DFT results

crystal & space group & theory & remark & result & measured \\
\hline
monoclinic Cs2RbGaOS2 & P21/c & HSE & - & lattice contribution to the a-axis thermal conductivity at room temperature (HSE06 + BTE) 0.35 W m⁻¹ K⁻¹; bb component of the lattice thermal conductivity tensor at room temperature (BTE with HSE06 force constants) 0.29 W m⁻¹ K⁻¹; κL along c at room temperature (HSE06, phonon BTE) 0.35 W m⁻¹ K⁻¹; MFP below which phonons contribute 50% of κ_lat at room temperature (HSE06, BTE) 6.9 nm; directionally averaged lattice thermal conductivity κL of the isotopically pure crystal at room temperature from the HSE06 phonon BTE 0.33 W m⁻¹ K⁻¹; 4ph share of the total scattering rate of heat-carrying phonons at room temperature (HSE06 phonon BTE) 15.8 % & - \\
tetragonal KNaEuNbO5 & P4/nmm & HSE & without scattering by spins & lattice contribution to the a-axis thermal conductivity at room temperature (HSE06 + BTE) 3.32 W m⁻¹ K⁻¹; bb component of the lattice thermal conductivity tensor at room temperature (BTE with HSE06 force constants) 3.32 W m⁻¹ K⁻¹; κL along c at room temperature (HSE06, phonon BTE) 2.17 W m⁻¹ K⁻¹; directionally averaged lattice thermal conductivity κL of the isotopically pure crystal at room temperature from the HSE06 phonon BTE 2.94 W m⁻¹ K⁻¹; phonon thermal conductivity in the direction of highest conductivity at room temperature from HSE06 Boltzmann transport calculations 3.32 W m⁻¹ K⁻¹ & - \\
tetragonal MgRu2O6 & P42/mnm & HSE & without scattering by spins & lattice contribution to the a-axis thermal conductivity at room temperature (HSE06 + BTE) 18.19 W m⁻¹ K⁻¹; bb component of the lattice thermal conductivity tensor at room temperature (BTE with HSE06 force constants) 18.19 W m⁻¹ K⁻¹; κL along c at room temperature (HSE06, phonon BTE) 22.39 W m⁻¹ K⁻¹; directionally averaged lattice thermal conductivity κL of the isotopically pure crystal at room temperature from the HSE06 phonon BTE 20.04 W m⁻¹ K⁻¹; phonon thermal conductivity in the direction of highest conductivity at room temperature from HSE06 Boltzmann transport calculations 22.39 W m⁻¹ K⁻¹ & - \\
CaNiCo2O6 & P63/m & HSE & - & lattice contribution to the a-axis thermal conductivity at room temperature (HSE06 + BTE) 56.72 W m⁻¹ K⁻¹; bb component of the lattice thermal conductivity tensor at room temperature (BTE with HSE06 force constants) 56.72 W m⁻¹ K⁻¹; κL along c at room temperature (HSE06, phonon BTE) 10.24 W m⁻¹ K⁻¹; MFP below which phonons contribute 50% of κ_lat at room temperature (HSE06, BTE) 57.1 nm; directionally averaged lattice thermal conductivity κL of the isotopically pure crystal at room temperature from the HSE06 phonon BTE 42.33 W m⁻¹ K⁻¹; 4ph share of the total scattering rate of heat-carrying phonons at room temperature (HSE06 phonon BTE) 5.0 % & - \\
orthorhombic Gd2HfO5 & Cmcm & HSE & without scattering by spins & lattice contribution to the a-axis thermal conductivity at room temperature (HSE06 + BTE) 10.20 W m⁻¹ K⁻¹; bb component of the lattice thermal conductivity tensor at room temperature (BTE with HSE06 force constants) 7.14 W m⁻¹ K⁻¹; κL along c at room temperature (HSE06, phonon BTE) 11.83 W m⁻¹ K⁻¹; directionally averaged lattice thermal conductivity κL of the isotopically pure crystal at room temperature from the HSE06 phonon BTE 9.77 W m⁻¹ K⁻¹; phonon thermal conductivity in the direction of highest conductivity at room temperature from HSE06 Boltzmann transport calculations 11.83 W m⁻¹ K⁻¹ & - \\
Al2O3 & Pna21 & HSE & - & lattice contribution to the a-axis thermal conductivity at room temperature (HSE06 + BTE) 10.21 W m⁻¹ K⁻¹; bb component of the lattice thermal conductivity tensor at room temperature (BTE with HSE06 force constants) 7.81 W m⁻¹ K⁻¹; κL along c at room temperature (HSE06, phonon BTE) 7.02 W m⁻¹ K⁻¹; MFP below which phonons contribute 50% of κ_lat at room temperature (HSE06, BTE) 27.7 nm; directionally averaged lattice thermal conductivity κL of the isotopically pure crystal at room temperature from the HSE06 phonon BTE 8.41 W m⁻¹ K⁻¹; 4ph share of the total scattering rate of heat-carrying phonons at room temperature (HSE06 phonon BTE) 13.2 % & Al2O3 (corundum, R-3c): thermal conductivity 0.3 W/(cm K), or 30 W/(m K) (in the basal plane, 298 K); Al2O3 (sapphire, R-3c): thermal conductivity 40 W/(m K) (single crystal, along c, 298 K) \\
trigonal KGa3Al2SnP6 & P3m1 & HSE & - & lattice contribution to the a-axis thermal conductivity at room temperature (HSE06 + BTE) 17.89 W m⁻¹ K⁻¹; bb component of the lattice thermal conductivity tensor at room temperature (BTE with HSE06 force constants) 17.89 W m⁻¹ K⁻¹; κL along c at room temperature (HSE06, phonon BTE) 2.45 W m⁻¹ K⁻¹; MFP below which phonons contribute 50% of κ_lat at room temperature (HSE06, BTE) 56.2 nm; directionally averaged lattice thermal conductivity κL of the isotopically pure crystal at room temperature from the HSE06 phonon BTE 13.39 W m⁻¹ K⁻¹; 4ph share of the total scattering rate of heat-carrying phonons at room temperature (HSE06 phonon BTE) 10.2 % & - \\
orthorhombic MgBeS2 & Pca21 & HSE & - & lattice contribution to the a-axis thermal conductivity at room temperature (HSE06 + BTE) 15.49 W m⁻¹ K⁻¹; bb component of the lattice thermal conductivity tensor at room temperature (BTE with HSE06 force constants) 18.58 W m⁻¹ K⁻¹; κL along c at room temperature (HSE06, phonon BTE) 15.94 W m⁻¹ K⁻¹; MFP below which phonons contribute 50% of κ_lat at room temperature (HSE06, BTE) 128.4 nm; directionally averaged lattice thermal conductivity κL of the isotopically pure crystal at room temperature from the HSE06 phonon BTE 17.18 W m⁻¹ K⁻¹; 4ph share of the total scattering rate of heat-carrying phonons at room temperature (HSE06 phonon BTE) 5.4 % & - \\
orthorhombic NaAuO2 & Cmcm & HSE & - & lattice contribution to the a-axis thermal conductivity at room temperature (HSE06 + BTE) 34.48 W m⁻¹ K⁻¹; bb component of the lattice thermal conductivity tensor at room temperature (BTE with HSE06 force constants) 2.37 W m⁻¹ K⁻¹; κL along c at room temperature (HSE06, phonon BTE) 3.06 W m⁻¹ K⁻¹; MFP below which phonons contribute 50% of κ_lat at room temperature (HSE06, BTE) 34.5 nm; directionally averaged lattice thermal conductivity κL of the isotopically pure crystal at room temperature from the HSE06 phonon BTE 13.32 W m⁻¹ K⁻¹; 4ph share of the total scattering rate of heat-carrying phonons at room temperature (HSE06 phonon BTE) 13.2 % & - \\
ZnAl10O16 & R3m & HSE & - & lattice contribution to the a-axis thermal conductivity at room temperature (HSE06 + BTE) 21.66 W m⁻¹ K⁻¹; bb component of the lattice thermal conductivity tensor at room temperature (BTE with HSE06 force constants) 21.66 W m⁻¹ K⁻¹; κL along c at room temperature (HSE06, phonon BTE) 21.46 W m⁻¹ K⁻¹; MFP below which phonons contribute 50% of κ_lat at room temperature (HSE06, BTE) 107.7 nm; directionally averaged lattice thermal conductivity κL of the isotopically pure crystal at room temperature from the HSE06 phonon BTE 22.15 W m⁻¹ K⁻¹; 4ph share of the total scattering rate of heat-carrying phonons at room temperature (HSE06 phonon BTE) 2.2 % & - \\
orthorhombic CaTi2O5 & Pmmn & HSE & - & lattice contribution to the a-axis thermal conductivity at room temperature (HSE06 + BTE) 7.24 W m⁻¹ K⁻¹; bb component of the lattice thermal conductivity tensor at room temperature (BTE with HSE06 force constants) 4.37 W m⁻¹ K⁻¹; κL along c at room temperature (HSE06, phonon BTE) 3.46 W m⁻¹ K⁻¹; MFP below which phonons contribute 50% of κ_lat at room temperature (HSE06, BTE) 8.8 nm; directionally averaged lattice thermal conductivity κL of the isotopically pure crystal at room temperature from the HSE06 phonon BTE 5.06 W m⁻¹ K⁻¹; 4ph share of the total scattering rate of heat-carrying phonons at room temperature (HSE06 phonon BTE) 8.2 % & - \\
monoclinic MnCO3 & P2/c & HSE & without scattering by spins & lattice contribution to the a-axis thermal conductivity at room temperature (HSE06 + BTE) 3.86 W m⁻¹ K⁻¹; bb component of the lattice thermal conductivity tensor at room temperature (BTE with HSE06 force constants) 3.50 W m⁻¹ K⁻¹; κL along c at room temperature (HSE06, phonon BTE) 3.77 W m⁻¹ K⁻¹; directionally averaged lattice thermal conductivity κL of the isotopically pure crystal at room temperature from the HSE06 phonon BTE 3.78 W m⁻¹ K⁻¹; phonon thermal conductivity in the direction of highest conductivity at room temperature from HSE06 Boltzmann transport calculations 4.22 W m⁻¹ K⁻¹ & MnCO3 (R-3c): thermal conductivity 3.85 W/(m K) (polycrystal, 97% dense, 304 K, measured on a machined disk) \\
orthorhombic AlV3O6F2 & Pmmn & HSE & without scattering by spins, k-mesh untested & lattice contribution to the a-axis thermal conductivity at room temperature (HSE06 + BTE) 24.44 W m⁻¹ K⁻¹; bb component of the lattice thermal conductivity tensor at room temperature (BTE with HSE06 force constants) 32.54 W m⁻¹ K⁻¹; κL along c at room temperature (HSE06, phonon BTE) 5.23 W m⁻¹ K⁻¹; directionally averaged lattice thermal conductivity κL of the isotopically pure crystal at room temperature from the HSE06 phonon BTE 20.80 W m⁻¹ K⁻¹; phonon thermal conductivity in the direction of highest conductivity at room temperature from HSE06 Boltzmann transport calculations 32.54 W m⁻¹ K⁻¹ & - \\
rhombohedral AcZnAsO & R-3m & HSE & - & lattice contribution to the a-axis thermal conductivity at room temperature (HSE06 + BTE) 7.72 W m⁻¹ K⁻¹; bb component of the lattice thermal conductivity tensor at room temperature (BTE with HSE06 force constants) 7.72 W m⁻¹ K⁻¹; κL along c at room temperature (HSE06, phonon BTE) 3.51 W m⁻¹ K⁻¹; MFP below which phonons contribute 50% of κ_lat at room temperature (HSE06, BTE) 49.9 nm; directionally averaged lattice thermal conductivity κL of the isotopically pure crystal at room temperature from the HSE06 phonon BTE 6.36 W m⁻¹ K⁻¹; 4ph share of the total scattering rate of heat-carrying phonons at room temperature (HSE06 phonon BTE) 5.0 % & - \\
rhombohedral Mg4HgS5 & R3m & HSE & - & lattice contribution to the a-axis thermal conductivity at room temperature (HSE06 + BTE) 10.69 W m⁻¹ K⁻¹; bb component of the lattice thermal conductivity tensor at room temperature (BTE with HSE06 force constants) 10.69 W m⁻¹ K⁻¹; κL along c at room temperature (HSE06, phonon BTE) 1.49 W m⁻¹ K⁻¹; MFP below which phonons contribute 50% of κ_lat at room temperature (HSE06, BTE) 24.4 nm; directionally averaged lattice thermal conductivity κL of the isotopically pure crystal at room temperature from the HSE06 phonon BTE 7.94 W m⁻¹ K⁻¹; 4ph share of the total scattering rate of heat-carrying phonons at room temperature (HSE06 phonon BTE) 18.1 % & - \\
tetragonal SnGeSi2 & I-42d & HSE & - & lattice contribution to the a-axis thermal conductivity at room temperature (HSE06 + BTE) 59.10 W m⁻¹ K⁻¹; bb component of the lattice thermal conductivity tensor at room temperature (BTE with HSE06 force constants) 59.10 W m⁻¹ K⁻¹; κL along c at room temperature (HSE06, phonon BTE) 52.78 W m⁻¹ K⁻¹; MFP below which phonons contribute 50% of κ_lat at room temperature (HSE06, BTE) 717.3 nm; directionally averaged lattice thermal conductivity κL of the isotopically pure crystal at room temperature from the HSE06 phonon BTE 73.00 W m⁻¹ K⁻¹; 4ph share of the total scattering rate of heat-carrying phonons at room temperature (HSE06 phonon BTE) 9.6 % & - \\